Computed values

formula & symmetry & case & theory & remark & result & observed \\
\hline
AgCuZn$_2$ intermetallic & P4/mmm, No. 123 & - & MACE-MPA-0 (machine-learned potential) & - & volume per atom 14.6 Å³/atom & - \\
α-lithium metagallate & R$\bar{3}$m, No. 166 & -1.2% uniaxial strain along [11-20] & r²SCAN & - & calculated lowest direct band-gap energy E$_{dir}$ 5.021 eV & unstrained LiGaO2 (Pna21): band gap 5.6 eV (powder, optical band gap) \\
ordered Sn$_{0.375}$Si$_{0.125}$Ge$_{0.5}$ & P3m1, No. 156 & -3.6% biaxial strain in the (11-20) plane, other dimensions held & PBEsol & - & E$_{strain}$ 33.55 meV per atom; average in-plane normal stress (+ tensile, − compressive) -5.647 GPa & - \\
ordered InAs$_{0.5}$P$_{0.5}$ & P$\bar{4}$m2, No. 115 & - & PET-OMat-S+D3(BJ) (machine-learned potential) & - & lowest optical phonon frequency at Γ (imaginary shown as negative) 55.17 cm⁻¹ & - \\
Ru5GeSi2 & P2/m & - & MACE-MPA-0 (machine-learned potential) & without LO-TO splitting & highest phonon wavenumber at q = 0 (without LO–TO splitting) 356 cm⁻¹ & - \\
silver antimony disulfide & Pmmm, No. 47 & - & PBEsol & - & volume per atom 23.7 Å³/atom & AgSbS2 (C2/c): volume 23.17 Å³/atom (diffraction) \\
α-Ti & P63/mmc & +1% uniaxial strain along [1-100] & WC & doubtful & mean magnitude of the group velocity on the Fermi surface 2.500 10⁵ m/s & - \\
CdSO4 & Cmcm & - & PBEsol & - & crystal density 4.375 g/cm3; mean nearest-neighbour distance 1.610 angstrom; unit-cell parameter a 5.339 angstrom; unit cell dimension b 8.273 angstrom; c 7.166 angstrom; ⟨d$_{NN}$⟩ (Cd site, 6-fold coordination) 2.295 angstrom & CdSO4 (Pmn21): density 4.69 g/cm³ (293 K) \\
lithium iron fluoride LiFeF$_4$ & I4$_1$/amd, No. 141 & at 7.5 GPa & r2SCANh & not the ground state & calculated bandgap energy 3.51 eV & - \\
α-GeSe & Pnma & -4.5% uniaxial strain along [001] & rev-vdW-DF2 & - & hole effective mass m$_h$* harmonically averaged over directions 0.250 mₑ; uniaxial stress (tension positive) -0.896 GPa & - \\
Cu3In2AlO6 & C2/m & +4.5% uniaxial strain along [001] & PBE & - & E$_{strain}$ 7.606 meV per atom; uniaxial stress (tension positive) 4.494 GPa & - \\
ordered Sn$_{0.1}$Si$_{0.4}$Ge$_{0.5}$ & I$\bar{4}$m2, No. 119 & - & PET-OMAD-S (machine-learned potential) & - & lowest optical phonon frequency at Γ (imaginary shown as negative) 45.57 cm⁻¹ & - \\